crystal  symmetry  case  method  average volume per atom [Å³/atom]  observed
tetragonal tungsten oxytetrachloride (WOCl₄)  I4  biaxial ε∥ = +0.5%, (001) plane  LDA  21  unstrained WOCl4 (I4): volume = 23.94 Å³/atom (diffraction)
orthorhombic ordered Sn₀.₅Ge₀.₅  Pmma  -  SOGGA  28  -